{"formula": "CsMg2Cd2P3", "sg": "P4mm, no. 99", "xc": "PET-OMat-S (machine-learned potential)", "volume [Å³ per atom]": 26}
{"formula": "Y2HfTi3Ir4", "sg": "C222, no. 21", "case": "-0.8% axial strain in the [100] direction", "xc": "PET-OMAD-S (machine-learned potential)", "volume [Å³ per atom]": 19}
{"formula": "InGa4P5", "sg": "I-4m2", "xc": "r²SCAN+SOC", "volume [Å³ per atom]": 21}
{"formula": "magnesia", "sg": "R3m, no. 160", "xc": "BEEF-vdW", "volume [Å³ per atom]": 12, "lab value": "MgO (Fm-3m): volume 9.35 Å³/atom (300 K, diffraction)"}
{"formula": "WRu4Al3", "sg": "I4/mmm, no. 139", "case": "-2.25% axial strain in the [100] direction", "xc": "MACE-MPA-0 (machine-learned potential)", "volume [Å³ per atom]": 14}
{"formula": "Nb2Pd3", "sg": "Immm", "case": "+1.5% uniaxial strain along [010]", "xc": "DFT-r2SCAN", "volume [Å³ per atom]": 16}
{"formula": "cubic double perovskite strontium aluminum niobate", "case": "(110) biaxial strain, ε = +1%", "xc": "DFT-PBEsol", "volume [Å³ per atom]": 12}
{"formula": "Sn3GeSi", "sg": "R3m", "xc": "DFT (LDA)", "volume [Å³ per atom]": 29}